Computed values

At the DFT-r2SCAN level, Zr2SnO5 (No. 14) shows a net magnetization of 0.00 μB/atom. At the DFT-r2SCAN level, SrRuGe3 (I4mm) shows a net magnetization of 0.00 μB/atom. At the DFT-r2SCAN level, hexagonal TaSi2 shows a net magnetization of 0.00 μB/atom. Experiment gives VFe (Pm-3m) a saturation moment per atom of 0.41 μB (saturation magnetisation). At the DFT-r2SCAN level, VFe (Pm-3m) shows a net magnetization of 0.41 μB/atom.